Compound; Space group; System; Functional; Remark; Calculated band gap Eg [eV]; measured
RuMoGe; No. 187; -; HSE; -; 0.0; -
CrB4; Pnnm; -; HISS; -; 0.0; -
ordered GaAs0.5Sb0.5; No. 156; at 8 GPa; HSE; -; 0.4; GaAs0.5Sb0.5 (alloy, F-43m) at ambient pressure: band gap 0.81 eV
Na3PTe4; I-43m; -; TPSSh; -; 0.4; -
AsNO; I212121; -; HSE; -; 3.9; -
LaCaCsCl6; No. 149; -; DSH; -; 9.4; -
In2CaS3O; No. 8; on the lattice of CaBi2S3O; HSE; -; 2.3; -
ordered Mg0.75Hg0.25S; No. 65; +5.4% shear strain between [100] and [010]; HSE; -; 1.1; -
Y3HfZr2P6; C2/m; -; r²SCAN; -; 0.0; -
AlInSbBi; No. 25; -1.6% biaxial strain in the (010) plane; PBE0; doubtful: the run may have ended in a false, metastable or unconverged electronic or spin state; 0.3; -
Ba4Te3O; No. 221; -; WC; -; 1.0; -
TaC2; No. 191; on the lattice of TaB2; HSEsol; -; 0.0; -
InRhNiHf; No. 216; -; r²SCAN; -; 0.0; -
ordered Sr0.25Ba0.75S; No. 166; on the lattice of SrPb3S4; HSE; -; 2.8; -
CdBe4Te5; No. 119; -; HISS; -; 2.7; -
ordered BaS0.25Se0.75; No. 65; +2.4% biaxial strain in the (100) plane; B1WC; -; 2.9; -
BaMgIn3; I4mm; -; HSEsol; -; 0.0; -
PtZnSi4N4; P42/mcm; -; HSE; -; 2.4; -
AgScCa2O4; No. 123; -; CAM-B3LYP; -; 6.5; -
PbAg2Br4; No. 12; -; HSE; doubtful: the k-points may have missed a band edge, or a crossing of bands; 3.5; -
Pb4SnSe2Te3; R3m; -; HISS; -; 0.9; -
SnCu2MgTe3Se; No. 8; -; LDA; doubtful: the gap is so narrow that the bands may be crossed or inverted; 0.0; -
Ru6Zr2HfSc3; No. 71; -; HSE; -; 0.0; -
BiMg2Ag3O6; No. 12; -; r2SCAN-L; -; 0.5; -
Bi2Cd2NaK; No. 99; on the lattice of KNaMg2Bi2; r2SCAN+SOC; -; 0.0; -
AlScBi2O6; No. 146; +1.5% biaxial strain in the (0001) plane, other dimensions held; HSE; -; 4.2; -
WSi; P4/nmm; +2% uniaxial strain along [100]; HSE; -; 0.0; -
AlGaInN3; No. 8; -; DD-RSH-CAM; -; 2.7; -
Y4Se3O4; No. 38; -; GGA-PBEsol; doubtful: the k-mesh, or the interpolation on it, may be too coarse; 1.0; -
Mg2Cu3PtZn6; Imm2; -; HSEsol; -; 0.0; -
orthorhombic Cu2GeSe3; -; -0.5% biaxial strain in the (010) plane; r2SCAN+SOC; -; 0.0; unstrained Cu2GeSe3 (Imm2): band gap 0.78 eV
Sr2TiNbO6; I4/m; -; HSEsol; -; 0.0; -